formula	space group	case	functional	remark	result	expt.
iridium platinum germanide IrPtGe2	P2_1/m, No. 11	(010) surface, 5.5 Å thick film	r²SCAN	-	mean NN distance 2.445 Å; film thickness (nucleus to nucleus) 3.755 Å; separation of the closest pair of atoms 2.401 Å	-
KClF2 (11-20) surface	R-3m, No. 166	13.0 Å thick film	HSEsol	doubtful: it includes the strain energy of another functional's geometry	surface energy 0.15 J/m2	-
FeNi4Al	C2/m	(100) surface, 7.6 Å film	r²SCAN	-	total magnetic moment per atom 0.82 μB per atom	-
Cd4Zn4Se7Te	Pm, No. 6	substitutional indium on the zinc site (site 4 of 4), 1 in every 8 substituted	r2SCAN+D4	doubtful: the moment doesn't fit the electron count, so bands are partly filled on this k-mesh	net spin magnetization integrated over the cell 0.661 Bohr magnetons; maximum atom-resolved spin moment 0.144 Bohr magnetons	-
RbMgBi	P4/nmm	(100) surface, 7.4 Å film	WC	-	CBM depth below vacuum 3.05 eV	-
ThCuAsO	P4/nmm, No. 129	-	SG4	-	softest optical mode frequency at q = 0 (negative if unstable) 80.73 cm⁻¹	-
CrAu4 intermetallic	I4/m, No. 87	-	LDA	-	N(E) within ~0.4 eV of E_F 0.668 states/eV per atom; spin polarization near the Fermi level 50.11 %; maximum atom-resolved spin moment 3.399 Bohr magnetons	ordered moment 3.2 μB (Au4X structure, for Cr, literature magnetic measurement)
LiNbO3-type ZnTiO3	R3c	Ir substituting for Ti, 1 in 8	vdW-DF2	-	net spin magnetization integrated over the cell 1 Bohr magnetons	-
FeRhSe2	P-4m2	-	r2SCAN+D3(BJ)	-	compression modulus 49 GPa	-
Ru2CoCuAl4	P4mm	(110) surface, 4.2 Å film	LDA+SOC	doubtful	total magnetic moment per atom 0.01 μB per atom	-
V5Ru6Si	Cmmm	-	MACE-MPA-0 (machine-learned potential)	-	arithmetic mean of the Voigt and Reuss shear moduli 61.86 GPa; Young's modulus (Voigt–Reuss–Hill average) 170.9 GPa; Poisson's ratio ν_H in the Hill approximation 0.381; longitudinal wave velocity of the polycrystalline aggregate 5.909 km/s; S-wave velocity of the polycrystalline material 2.589 km/s; Debye temperature from elastic constants 367.1 K	-
Sc3RuAl2 intermetallic	P4/mmm, No. 123	-	HSE	-	N(E) within ~0.4 eV of E_F 0.278 states/eV per atom	-
calcium magnesium nickel antimonide Ca2MgNi4Sb3	P-4m2, No. 115	-	HSE	-	N(E) within ~0.4 eV of E_F 0.372 states/eV per atom	-
MgAg2Cu intermetallic	I4/mmm, No. 139	(100) surface, 6.0 Å thick film	PET-MAD-S 1.6 (machine-learned potential)	-	surface energy 1.14 J/m2	-
Zr2TiNi intermetallic	P4/mmm, No. 123	-	PET-OMat-S (machine-learned potential)	-	volume 18.2 Å^3/atom	-
La2CuO4 (lanthanum copper oxide)	Cmce, No. 64	substitutional fluorine on the oxygen site (6-fold site), 1 in every 16 substituted	GGA-PBEsol	-	N(E) within ~0.4 eV of E_F 0.122 states/eV per atom	-
U2Ir2Sn intermetallic	P4/mbm, No. 127	(100) surface, 3.8 Å thick film	GGA-PBEsol	-	mean NN distance 2.645 Å; film thickness (nucleus to nucleus) 2.052 Å; separation of the closest pair of atoms 2.611 Å	-
Heusler MnCo2Ge	-	-	PBEsol+DMFT	-	long-time d-shell moment in the paramagnet (maximum over sites) 3.402 Bohr magnetons; largest instantaneous d-shell magnetic moment 3.580 Bohr magnetons	-
barium lead niobium oxide Ba2PbNb2O8	R-3m, No. 166	-	GGA-PBEsol	doubtful: the cell and its end members may not have kept one structure	mixing energy relative to Ba3Nb2O8 and Pb3Nb2O8 in the R-3m structure 19.22 meV atom⁻¹	-
Al7P5As2	Cm, No. 8	neutral phosphorus-on-aluminum antisite (site 2 of 7), 42-atom supercell, referenced to the pure elements	PBEsol+D3(BJ)	doubtful: it includes the strain energy of another functional's geometry	energy of formation 2.63 eV	-
lanthanum aluminum selenide LaAlSe2	Pmc2_1, No. 26	-	HSE	-	calculated electronic band gap 0.70 eV	-
YbAu3	Pmmn	-	r²SCAN	doubtful	volume 19.6 Å^3/atom	volume 18.70 Å³/atom (diffraction)
nickel aluminum germanide NiAlGe	F-43m, No. 216	(110) surface, 7.9 Å thick film	HSE	doubtful: it includes the strain energy of another functional's geometry	surface energy 1.57 J/m2	-
wolframite-type ScTaO4	P2/c	Ge substituting for Sc, 1 in 4	GGA-PBEsol	-	substitution energy 6.72 eV	-